Computed values

PET-OMat-S (machine-learned potential) predicts that Pd2Ni2PtSi3 (#6) (remark: without LO-TO splitting) has a highest optical phonon frequency at Γ of 390 cm^-1.

PET-OMat-S+D3(BJ) (machine-learned potential) gives Ga2B2AsPSb2 (Pm) (remark: without LO-TO splitting) a highest optical phonon frequency at Γ of 586 cm^-1.

optB88-vdW gives CaZnO2 (#115) (remark: without LO-TO splitting) a highest optical phonon frequency at Γ of 477 cm^-1.

SevenNet-l3i5 (machine-learned potential) gives MoNbCo6 (#123) (remark: without LO-TO splitting) a highest optical phonon frequency at Γ of 276 cm^-1.

LDA predicts that Zr2CN (P4/mmm) (remark: without LO-TO splitting) has a highest optical phonon frequency at Γ of 530 cm^-1.

GGA-PBEsol gives RbAuSe (#63) (+1.6% biaxial strain in the (100) plane) (remark: without LO-TO splitting) a highest optical phonon frequency at Γ of 232 cm^-1.

GGA-PBE predicts that Fe2CoPd (#123) (-4.5% biaxial strain in the (001) plane, other dimensions held) (remark: without LO-TO splitting) has a highest optical phonon frequency at Γ of 280 cm^-1.

GGA-PBE gives a sheet of WS2 (+3% uniaxial strain along a shortest lattice vector) (remark: without LO-TO splitting) a highest optical phonon frequency at Γ of 420 cm^-1.

SevenNet-l3i5 (machine-learned potential) predicts that Co3Fe (#221) (remark: without LO-TO splitting) has a highest optical phonon frequency at Γ of 272 cm^-1.

PBE+D3(BJ) predicts that Hf3S4Se2 (#164) (+2% biaxial strain in the (0001) plane) (remark: without LO-TO splitting) has a highest optical phonon frequency at Γ of 314 cm^-1.

MACE-MPA-0 (machine-learned potential) predicts that ordered Tl2Ge0.5Sn0.5F6 (#164) (remark: without LO-TO splitting) has a highest optical phonon frequency at Γ of 540 cm^-1.

MACE-MPA-0 (machine-learned potential) gives KLaTi2O6 (#225) (remark: without LO-TO splitting) a highest optical phonon frequency at Γ of 826 cm^-1.

Stillinger-Weber (force field) predicts that ordered Cd0.5Zn0.5Te0.25Se0.75 (#42) (remark: without LO-TO splitting) has a highest optical phonon frequency at Γ of 306 cm^-1.

revPBE gives a two-dimensional crystal of P (remark: without LO-TO splitting) a highest optical phonon frequency at Γ of 455 cm^-1.

LDA predicts that ScBN2 (#187) (remark: doubtful: it relaxed to a cell whose proportions differ from the given one's by over 8%; without LO-TO splitting) has a highest optical phonon frequency at Γ of 989 cm^-1.

GGA-PBE predicts that hexagonal GaN (+2.4% biaxial strain in the (10-10) plane, other dimensions held) (remark: without LO-TO splitting) has a highest optical phonon frequency at Γ of 610 cm^-1. Experiment gives unstrained GaN (P63mc) a highest zone-centre phonon of 692 cm⁻¹ (300 K, inelastic x-ray scattering).